DFT results

Formula, Space group, Theory, Average volume per atom [Å³ per atom], measured
Na2HgO2, I4/mmm, PBE, 16.2, volume 15.49 Å³/atom (diffraction)
(C2H6O)2(Cl2), C2/m, r2SCAN+D4, 10.1, -
Mg2Ni3Si Laves phase, -, PBE, 13.3, -
CeIr4B4, P42/n, r2SCAN, 12.9, -
Ni3Se4, Fd-3m, r2SCAN+rVV10, 17.3, Ni3Se4 (C2/m): volume 16.79 Å³/atom (diffraction)
TlBa2NbO6, Fm-3m, r2SCAN, 15.0, -
NaMgP, P4/nmm, HSE06, 21.3, -
PrMgCu2, R-3m, r2SCAN, 20.2, -